Computed values

crystal, symmetry, case, functional, remark, result, experiment
rhombohedral Au4W, R-3m, -, PET-OMat-S (machine-learned potential), -, formation energy from the elements 0.2 eV per atom, -
monoclinic O6SSb2, C2/c, "-2.25% equibiaxial strain in (010), other strain components zero", r2SCAN, -, wavenumber of the lowest-lying optical phonon at the Brillouin zone centre (negative if imaginary) 51.75 cm⁻¹; average high-frequency dielectric constant 4.103; n_∞ (orientational average) 2.026, -
monoclinic ordered CuAlSe0.5S1.5, C2, +2% axial strain in the [010] direction, HSE06, -, wavenumber of the lowest-lying optical phonon at the Brillouin zone centre (negative if imaginary) 73.70 cm⁻¹, -
orthorhombic Hf2MoNb3, Cmmm, -, HSE06, -, calculated E_g 0.0 eV, -
HfZrGa, P4/nmm, -, PBEsol, -, formation energy from the elements -0.4 eV per atom, -
Nb2MoPt, Fm-3m, -, HSE06, -, calculated E_g 0.0 eV, -
Pt2GaSi, P4/mmm, -, PBEsol, without LO-TO splitting, highest Γ-point phonon frequency 291 cm⁻¹, -
chalcopyrite zinc silicon phosphide, I-42d, -, r2SCAN, -, unit-cell parameter a 5.373 angstrom; cell parameter along the c axis 10.46 angstrom; mass density 3.420 g/cm³; nearest-neighbor distance averaged over all atoms 2.280 angstrom, "a = 5.4, c = 10.44 Å, density 3.39 g/cm³ (X-ray)"
tetragonal BeMg4S5, I-4m2, -, PBEsol, without LO-TO splitting, highest Γ-point phonon frequency 532 cm⁻¹, -
rock-salt PbSe, Fm-3m, +1.8% shear strain between [001] and [110], HSE06, -, nearest-neighbor distance averaged over all atoms 3.086 angstrom; shortest bond length from Se to its first coordination sphere 3.086 angstrom; longest Se bond length in the first coordination shell 3.086 angstrom, -
orthorhombic Ag2AlEu2, Immm, -, PBEsol+U, -, total magnetic moment per atom 2.9 μB per atom, -
monoclinic strontium metavanadate, C2/m, "(010) biaxial strain, ε = +2.4%", r2SCAN, -, unit-cell parameter a 9.519 angstrom; cell length b 3.619 angstrom; cell parameter along the c axis 7.573 angstrom; mass density 3.853 g/cm³; nearest-neighbor distance averaged over all atoms 1.797 angstrom; longest Sr bond length in the first coordination shell 2.519 angstrom, -
cubic Al2CuRu, Fm-3m, -, RPA@r²SCAN, -, formation energy from the elements -0.4 eV per atom, -
trigonal AlCl6CsPb, P312, -, PBEsol, -, bulk elastic modulus 15 GPa, -
zinc aluminate spinel, Fd-3m, -1.5% axial strain in the [111] direction, r²SCAN+D3(BJ), -, total (electronic + ionic) dielectric constant 8, "unstrained ZnAl2O4 (spinel, Fd-3m): static permittivity 8.5 (ceramic, at microwave frequency)"
tetragonal BiNbTiV, I4/mmm, -, PBEsol, -, "speed of sound (longitudinal, polycrystalline) 4.584 km/s; transverse elastic wave velocity in the polycrystal 2.157 km/s; Θ_D (elastic) 277.3 K", -